{"formula": "Ba3 Mg1 S3 Te2", "sg": "P6_3/mcm", "xc": "r²SCAN+rVV10", "E_form [eV/atom]": -1.9}
{"formula": "Mg3MnO4", "sg": "Pm-3m", "case": "double counting: following, kelvin: 600", "xc": "PBEsol+DMFT at 600 K, paramagnetic", "DMFT bandgap E_g in the PM phase [eV]": 3.2, "largest long-lived local moment along one axis in paramagnetic DMFT [μ_B]": 4.81, "largest DMFT instantaneous local moment m_inst along the spin quantisation axis [μ_B]": 4.83}
{"formula": "Ni2TaAl", "sg": "Fm-3m", "xc": "r²SCAN+rVV10", "E_form [eV/atom]": -0.5}
{"formula": "Ge2 N6 Ti1 Zn3", "sg": "Pna2_1", "case": "(100)-oriented surface", "xc": "r²SCAN", "VBM depth below vacuum [eV]": 5.8}
{"formula": "Ge2 Sc3 Se3", "sg": "I4/mmm", "xc": "r²SCAN", "calculated density [g/cc]": 5.20, "decomposition energy ΔE_d (compound minus competing phases) [meV per atom]": 45, "crystal binding energy relative to isolated atoms [eV/atom]": 4.86, "N(E_F) [per eV per atom]": 0.31}
{"formula": "Al3 Ca2 Mg1 P1 Si3", "sg": "Pm", "xc": "r²SCAN", "modulus of elasticity in shear [GPa]": 49, "Young's modulus E [GPa]": 117}
{"formula": "O5 Ta1 V1", "sg": "Pnma", "xc": "a learned potential, harmonic, on a structure that the potential relaxed and DFT didn't", "lowest zone-center optical phonon frequency (MLIP, imaginary shown as negative) [1/cm]": -36, "highest Γ-point phonon frequency without LO-TO splitting (machine-learning potential) [1/cm]": 1088, "minimum phonon frequency over cell-doubling q-points with a machine-learned interatomic potential (negative values denote imaginary frequencies) [1/cm]": -39, "imaginary soft-mode frequency from an ML potential (most negative value, 0 if none) [1/cm]": -39, "maximum phonon frequency (machine-learning potential) [1/cm]": 1089}
{"formula": "S2 Se1 Zn3", "sg": "Cmc2_1", "case": "bands: hse06, direction: fastest, kelvin: 300, field: 100, length: 50", "xc": "ensemble Monte Carlo (on r²SCAN's valleys corrected by HSE06)", "maximum of the electron velocity–field curve [10⁷ cm/s]": 1.86, "field E at which electron v_d reaches 90% of v_max [kV/cm]": 40, "field strength at which the electron drift velocity v_d peaks [kV/cm]": 52, "percentage fall in electron velocity from its maximum on doubling the field [%]": 32, "electron drift velocity v_d at E = 100 kV/cm [10⁷ cm/s]": 1.28, "ensemble-averaged electron energy at a field strength of 100 kV/cm [eV]": 0.885}
{"formula": "AlB2-type YbB2", "xc": "r²SCAN", "remark": "the magnetic order is undecided", "largest local moment [μ_B]": 0.39, "μ_0M_s [T]": 0.00, "abs(P(E_F)) [%]": 0.00, "min(E_non-FM) − E_FM [meV per magnetic atom]": -1}
{"formula": "chalcopyrite MgSiAs2", "xc": "HSE06", "calculated smallest direct band-gap energy E_g,dir [eV]": 1.81, "experiment": "band gap 1.83 eV"}
{"formula": "Ba1 Bi2 Mg4 Sn1", "sg": "R-3m", "case": "temperature: 900, bands: hse06, carriers: electrons, doping: 19", "xc": "derived from AMSET without the carriers' screening of phonons (r²SCAN's bands fitted to HSE06's, with spin-orbit coupling), and from the phonons' Boltzmann equation (r²SCAN)", "peak n-type ZT at 900 K with the lattice thermal conductivity scaled from 300 K": 1.13}
{"formula": "Br1 Cl5 Rb2", "sg": "Pmc2_1", "xc": "HSE06", "calculated VBM–CBM gap [eV]": 3.7}
{"formula": "In1 Sb1 Ta6", "sg": "Pm-3", "case": "(312)-oriented surface", "xc": "r²SCAN", "surface energy σ [J/m^2]": 2.1}
{"formula": "Os1 Re2 Ti2 W3", "sg": "R-3m", "case": "(01-12)-oriented surface", "xc": "r²SCAN", "surface energy σ [J/m^2]": 3.7}
{"formula": "B2 In1 Mg2", "sg": "P-6m2", "xc": "GGA-PBEsol", "phonon contribution to the resistivity at room temperature along the best-conducting axis [μΩ·cm]": 6.59, "maximum-to-minimum directional resistivity ratio": 4.73, "Ziman resistivity ρ_e-ph at T = 77 K [μΩ·cm]": 1.54, "phonon-limited (1/ρ)(dρ/dT) at room temperature [% per K]": 0.386, "τ_Drude(300 K) [fs]": 17.0, "PBEsol plasma energy [eV]": 5.67}
{"formula": "Mn4CoNi3", "sg": "Im-3m", "xc": "r²SCAN", "modulus of elasticity in shear [GPa]": 102, "Young's modulus E [GPa]": 255}
{"formula": "LaTa3O6", "sg": "P63/mcm", "xc": "HSE06", "calculated VBM–CBM gap [eV]": 2.2}
{"formula": "H3 Li2 Rh1", "sg": "Cmmm", "xc": "r²SCAN", "E_form [eV/atom]": -0.4}
{"formula": "Li5 Ni2 Si2", "sg": "P-3m1", "xc": "r²SCAN", "calculated density [g/cc]": 3.00, "decomposition energy ΔE_d (compound minus competing phases) [meV per atom]": 59, "crystal binding energy relative to isolated atoms [eV/atom]": 3.24, "N(E_F) [per eV per atom]": 0.36}
{"formula": "LiErHg2", "sg": "Fm-3m", "case": "(111) surface", "xc": "r²SCAN", "surface energy σ [J/m^2]": 0.9}
{"formula": "Fr1 H1", "sg": "Pm-3m", "xc": "r²SCAN", "clamped-ion permittivity ε_∞ computed with the r2SCAN functional": 3.57}
{"formula": "Al1 Ru2 Si1", "sg": "Fm-3m", "xc": "r²SCAN", "calculated density [g/cc]": 8.45, "decomposition energy ΔE_d (compound minus competing phases) [meV per atom]": 9, "crystal binding energy relative to isolated atoms [eV/atom]": 5.97, "N(E_F) [per eV per atom]": 0.40}
{"formula": "Ca1 Mn1 Sb3", "sg": "Pbcm", "xc": "Meep, on r²SCAN", "dense-line contrast of the mask [%]": 92.8, "mask-induced best-focus difference between two pitches [nm]": 12.0}
{"formula": "Sr3Ag8TiNb3O13", "sg": "P-1", "case": "(1-10) surface", "xc": "r²SCAN+rVV10", "surface energy σ [J/m^2]": 1.2}
{"formula": "MgIn2Se2I2", "sg": "R-3m", "case": "temperature: 300, mass of: I, mass: 35.5", "xc": "Boltzmann equation in r²SCAN+rVV10, with I's mass set to 35.5", "share of κ_lat due to interband phonon tunnelling at room temperature (r2SCAN, Boltzmann equation, mass substitution on one element) [%]": 1.00, "four-phonon scattering fraction for heat-carrying modes at room temperature from the Boltzmann transport equation with r2SCAN and an altered atomic mass for one element [%]": 11.0, "phonon mean free path at 50% cumulative lattice thermal conductivity at room temperature (BTE, r2SCAN, one element's mass changed) [nm]": 33.3, "a-axis lattice thermal conductivity κ_lat at room temperature with mass substitution on one element (r2SCAN, phonon BTE) [W/(m K)]": 7.59, "b-axis lattice thermal conductivity at room temperature (BTE, r2SCAN) with the atomic mass of one element changed [W/(m K)]": 7.59, "lattice thermal conductivity along the c axis at room temperature (BTE, r2SCAN, one element's mass modified) [W/(m K)]": 0.57}
{"formula": "Ba1 O12 Pb8 Rb6", "sg": "R3", "xc": "HSE06 with spin-orbit coupling", "calculated VBM–CBM gap [eV]": 2.0}
{"formula": "As1 Nd1 Se1", "sg": "Pnma", "xc": "r²SCAN", "E_form [eV/atom]": -1.7}
{"formula": "Ge2 S1 Se1", "sg": "P2_1/m", "xc": "HSE06", "calculated smallest direct band-gap energy E_g,dir [eV]": 0.59, "calculated band gap with SOC [eV]": 0.43, "experiment": "Ge2 S1 Se1 (alloy, Pnma): smallest direct gap 1.38 eV (polarised absorption and photoreflectance), band gap 1.28 eV (optical absorption)"}
{"formula": "Ca1 Te1", "sg": "P6_3/mmc", "xc": "r²SCAN", "E_form [eV/atom]": -1.9, "experiment": "Ca1 Te1 (NaCl type, Fm-3m): formation enthalpy -65 kcal/mol (298 K)"}
{"formula": "H4 Li2 Pd1", "sg": "Cmce", "xc": "r²SCAN", "compression modulus [GPa]": 49}
{"formula": "Ba3 S4 Sn1", "sg": "R3m", "xc": "at 0 K, r²SCAN+rVV10", "largest component of the clamped Pockels tensor [pm/V]": 3.39, "clamped (n³r)_max [pm/V]": 42.1, "maximum clamped n³r/ε (ε along the applied field) [pm/V]": 3.26}
{"formula": "BiSbSeS3", "sg": "C2/m", "xc": "r²SCAN+rVV10", "calculated density [g/cc]": 5.63, "decomposition energy ΔE_d (compound minus competing phases) [meV per atom]": 28, "crystal binding energy relative to isolated atoms [eV/atom]": 3.17}